{"compound": "Nb", "space_group": "Fddd, No. 70", "experiment": "Nb (Im-3m): volume = 18.07 Å³/atom (diffraction)", "method": "MEAM (force field)", "remark": "doubtful: it relaxed to a cell whose proportions differ from the given one's by over 8%", "cell volume per atom [Å^3/atom]": 18.0}
{"compound": "LiHgSeI", "space_group": "R3m, No. 160", "method": "r²SCAN-L", "cell volume per atom [Å^3/atom]": 31.1}
{"compound": "CaPt3P", "space_group": "P4mm, No. 99", "method": "vdW-DF2", "cell volume per atom [Å^3/atom]": 19.7}
{"compound": "CaHg3F8", "space_group": "Pm-3m, No. 221", "method": "PBEsol", "cell volume per atom [Å^3/atom]": 14.0}
{"compound": "ordered In0.25Ga0.5Al0.25As", "space_group": "P-42m, No. 111", "method": "optB88-vdW", "cell volume per atom [Å^3/atom]": 25.3}
{"compound": "Al2PAs", "space_group": "P21/m", "method": "PBEsol", "cell volume per atom [Å^3/atom]": 22.4}
{"compound": "ordered In0.5Ga0.25Al0.25Se", "space_group": "C2, No. 5", "system": "+1.5% (001) biaxial strain", "method": "PBEsol", "cell volume per atom [Å^3/atom]": 27.4}
{"compound": "AuGaSTe", "space_group": "Cc, No. 9", "method": "PBEsol", "cell volume per atom [Å^3/atom]": 24.7}
{"compound": "ScIn3Se6", "space_group": "R3m, No. 160", "method": "LDA", "cell volume per atom [Å^3/atom]": 24.1}
{"compound": "Ca2SbI", "space_group": "R-3m, No. 166", "method": "LDA", "cell volume per atom [Å^3/atom]": 32.1}
{"compound": "AcLu3O4Se2", "space_group": "Cm, No. 8", "method": "PBEsol", "cell volume per atom [Å^3/atom]": 17.5}
{"compound": "BaMgPd2Al2", "space_group": "P-3m1, No. 164", "method": "r2SCAN", "cell volume per atom [Å^3/atom]": 22.4}